CdIn2S4 [Fd-3m] was studied in revPBE, where its ε_s equals 14.8. Experiment gives CdIn2S4 (Fd-3m) a static permittivity of 17. tetragonal magnesium fluoride was studied in RPBE, where its ε_s equals 6.0. When it is measured, the static permittivity is 5 (bulk value). Within RPBE, trigonal barium nickel tantalate [P3̄m1, #164] is found to have an ε_s of 39.8. When Ba3NiTa2O9 (P-3m1) is measured, the static permittivity is 23 (perovskite, ceramic, microwave, about 7 GHz). NiTa2O6 [P42/mnm] was studied in r²SCAN+rVV10, with HSE06's ε∞, where its ε_s equals 28.5. When it is measured, the static permittivity is 25 (ceramic, at microwave frequencies). hambergite (Be₂(BO₃)(OH)) was studied in r²SCANh, where its ε_s equals 4.6. monazite samarium phosphate was studied in r²SCAN0, where its ε_s equals 10.3. As measured, it has a static permittivity of 11.1 (ceramic, at microwave frequency). Within HSE06+D3, beta-gallium oxide [C2/m, #12] is found to have an ε_s of 10.6. In experiments on it, the static permittivity is 10 (β, monoclinic). Within HSE06+D3, orthorhombic BaTm₂ZnO₅ [Pnma, #62] is found to have an ε_s of 17.0. Experiment gives it a static permittivity of 16.1 (at 9.9 GHz). Within RPBE, chalcopyrite cadmium silicon arsenide is found to have an ε_s of 17.5. orthorhombic gadolinium scandate [Pnma, #62] was studied in revPBE+D3, where its ε_s equals 28.4. Experimentally, it has a static permittivity of 23.8 (capacitance at room temperature). Within r²SCAN+D4, rock-salt calcium selenide [Fm3̄m, #225] is found to have an ε_s of 10.9. As measured, it has a static permittivity of 7.8. Within r²SCAN0, trigonal bismuth telluroiodide [P3m1, #156] is found to have an ε_s of 27.6. Within PBE0, thortveitite-type manganese pyrophosphate [C2/m, #12] is found to have an ε_s of 9.4. In the lab, it shows a static permittivity of 7.34 (powder, microwave dielectric measurement). rhombohedral KIO3 [R3m] was studied in BLYP, where its ε_s equals 8.4. When KIO3 (P1) is measured, the static permittivity is 16.85 (298 K, at 2 MHz). orthorhombic BaHo₂ZnO₅ [Pnma, #62] was studied in HSE, where its ε_s equals 19.7. As measured, it has a static permittivity of 17.2 (ceramic, at 9.8 GHz). Na2WO4 [Fd-3m] was studied in HSE06+D3, where its ε_s equals 5.5. In experiments on it, the static permittivity is 5.7 (ceramic, microwave frequency, cold sintered, optimized sintering and heat treatment). Within PBE+D3, rock-salt BaO [Fm-3m] is found to have an ε_s of 84.4. When it is measured, the static permittivity is 34 (298 K). 2H-gallium(II) sulfide was studied in PBE0, where its ε_s equals 6.8. Experiment gives it a static permittivity of 8.63 (average over crystal directions). zinc-blende copper(I) chloride [F4̄3m, #216] was studied in PBE0, where its ε_s equals 6.5. As measured, it has a static permittivity of 7.5 (cubic, point group -43m, 298 K). Within r²SCAN+D3, with HSE06's ε∞, spinel cadmium chromite [Fd3̄m, #227] is found to have an ε_s of 9.8. Within RPBE, AlSb [F-43m] is found to have an ε_s of 13.3. Measurements on it find a static permittivity of 12.04. Within PBE+U, triclinic Ag₆Mo₁₀O₃₃ [P1̄, #2] (remark: it relaxed far from the starting structure) is found to have an ε_s of 17.1. As measured, it has a static permittivity of 14 (ceramic, microwave, sintered at 500 C). fergusonite lanthanum niobate was studied in revPBE+D3, where its ε_s equals 18.0. When it is measured, the static permittivity is 19.3 (powder, microwave dielectric measurement). PbF2 [Fm-3m] was studied in BLYP, where its ε_s equals 37.9. Experiment gives it a static permittivity of 29.3 (cubic).